DFT results

[HSE06] CdGa2GeN4 [#121]: theoretical smallest valence-to-conduction band separation at the same k-point = 2.44 eV, theoretical SOC-corrected band gap = 2.43 eV
[r2SCAN] LaPt6Ga4 [#187]: heat of formation = -0.87 eV/atom
[r2SCAN] β-Mg2P2O7 [C2/m]: heat of formation = -2.77 eV/atom
[r²SCAN+rVV10] MgSeO3 [#62]: net magnetic moment μ = 0.00 μB/atom
[r2SCAN] (10-12)-oriented Sc4SbS3 surface [#194]: electron work function = 3.65 eV
[r²SCAN+rVV10] LaGdO2 [R-3m]: net magnetic moment μ = 0.00 μB/atom
[r2SCAN] TaMo7 [#71]: V/N = 15.9 Å³/atom
[r²SCAN+rVV10] Ag2CdSnSe3S [#8]: shear modulus of elasticity = 12 GPa, modulus of elasticity = 33 GPa
[derived from r²SCAN and from AFQMC on cohesion (with the RPA's size correction)] MgTiN2 [R-3m]: volumetric cohesive energy E_coh/V from auxiliary-field QMC = 0.563 eV/Å³
[HSE06] Cs2AgMnCl6 [#139]: heat of formation = -1.51 eV/atom
[r²SCAN+U+rVV10] Cu3MgV4O14 [#1] (remark: the magnetic order is undecided): net magnetic moment μ = 0.05 μB/atom
[r2SCAN] MnP-type RhSi: V/N = 13.7 Å³/atom; vs observed: RhSi (P21/c): volume = 13.04 Å³/atom (diffraction)
[r²SCAN+rVV10] AlSe [R3m]: heat of formation = -0.82 eV/atom
[r2SCAN] Hf3Cu4Si2 [#189]: shear modulus of elasticity = 90 GPa, modulus of elasticity = 228 GPa
[G0W0@r²SCAN (with r²SCAN's spin-orbit coupling added)] Sc2WO6 [#136]: theoretical G0W0+SOC direct band gap = 4.10 eV, theoretical minimum direct gap minus fundamental gap from G0W0 with spin-orbit coupling = 0.00 eV
[r2SCAN] Hf2Fe3Si [#194]: density = 10.80 g cm⁻³, signed distance to the hull of all other phases (positive above) = -13 meV atom⁻¹, atomization energy per atom = 5.71 eV/atom, total density of states (TDOS) at E_F = 0.35 per eV per atom
[r2SCAN] Bi5Fe2O12 [#12]: maximum local magnetic moment = 3.42 Bohr magnetons, μ_0M_s = 0.00 T, magnitude of the spin polarization at the Fermi level = 0.00 %, energy gain of the FM state over the most stable alternative spin configuration = -15 meV per magnetic atom
[r2SCAN] Mn5Al [#164]: shear modulus of elasticity = 57 GPa, modulus of elasticity = 138 GPa
[r2SCAN] (130)-oriented Nb4GaC2 surface [#63]: electron work function = 4.27 eV
[r2SCAN] (10-14)-oriented MgScAlO4 surface [#160] (remark: may be polar): E_surf = 1.66 J/m2
[r2SCAN] SrPdIn3 [I4mm]: V/N = 25.7 Å³/atom
[r²SCAN+rVV10] Zr2Se3S3 [#6]: bulk modulus B = 40 GPa
[r2SCAN] CeMgGa [#189] (remark: the magnetic order is undecided): maximum local magnetic moment = 1.04 Bohr magnetons, μ_0M_s = 0.00 T, magnitude of the spin polarization at the Fermi level = 0.00 %
[r2SCAN] (110)-oriented NaCl-type BaTe surface: E_surf = 0.45 J/m2
[diffusion Monte Carlo on cohesion (with LDA's fixed nodes)] Sr2BeN2 [#12]: E_coh (DMC) = 4.14 eV/atom
[r2SCAN] BiTi8O7 [#65]: heat of formation = -2.46 eV/atom
[r2SCAN] LaNi2Sn2 [#129]: heat of formation = -0.57 eV/atom
[r2SCAN] Y3Ru2Cd [#123]: heat of formation = -0.40 eV/atom
[r2SCAN] Fe7Zn [#123]: density = 7.92 g cm⁻³, signed distance to the hull of all other phases (positive above) = 19 meV atom⁻¹, atomization energy per atom = 4.25 eV/atom, total density of states (TDOS) at E_F = 0.63 per eV per atom
[r2SCAN] Ba5Y3S8 [#166]: net magnetic moment μ = 0.00 μB/atom
[r2SCAN] (010)-oriented V3Si2O8 surface [#64]: E_surf = 1.85 J/m2
[r2SCAN] NbFe4Au [#216]: density = 10.51 g cm⁻³, signed distance to the hull of all other phases (positive above) = 35 meV atom⁻¹, atomization energy per atom = 4.78 eV/atom, total density of states (TDOS) at E_F = 0.95 per eV per atom